Al2BaSi2 (I4/mmm) by r2SCAN -> heat of formation -0.4 eV/atom
KFeCl4 (potassium tetrachloroferrate(III)) (Pm) by r2SCAN+U+rVV10 -> highest magnetic moment on any atom 3.89 μ_B, magnetic polarization J 0.00 T, FM stabilisation energy against the most favourable competing order -4 meV per magnetic atom
Rh3AlC (Pm-3m) by r2SCAN -> incompressibility 246 GPa
AuNiNa2O4 (P2/c) by r2SCAN+rVV10 -> heat of formation -1.1 eV/atom
Tl2CdSnTe4 (I-42m) by PBE -> volume 35 A^3/atom [experimental value: volume = 32.02 Å³/atom (175 K, diffraction)]
HgCaO2 (R-3m) by r2SCAN -> volume 17 A^3/atom
NiMnLiSi (F-43m) by r2SCAN -> formation energy ΔEcp relative to the most competing phases 23 meV/atom, DOS at EF 0.16 per eV per atom
Tl2RuF6 (C2/m) by r2SCAN -> mass per unit volume 7.07 g/cm^3, atomization energy per atom 3.82 eV/atom
CoRbO2 (I-42d) by r2SCAN+U -> volume 16 A^3/atom
ThOTe (thorium oxytelluride) (P4/nmm) by r2SCAN+rVV10 -> heat of formation -2.9 eV/atom
La2FeAlO6 (P21/c), transition: Néel by r2SCAN linear response -> Curie-Weiss temperature from linear response -649 K, magnon bandwidth from linear-response theory 79 meV, linear-response magnon speed 33.2 km/s
SbAs3TeS5 (P21) by r2SCAN+D4 -> volume 26 A^3/atom
NbTe4 (niobium tetratelluride) (P4/mcc) by r2SCAN -> volume 30 A^3/atom [experimental value: volume = 28.88 Å³/atom (diffraction)]
NbOsCoO6 (P42nm) by r2SCAN -> mass per unit volume 7.35 g/cm^3, atomization energy per atom 5.87 eV/atom
Cu2BiNaO4 (Cmcm) by r2SCAN -> heat of formation -1.1 eV/atom
PbTl2Sb2Te5 (R3m) by r2SCAN+rVV10 -> volume 34 A^3/atom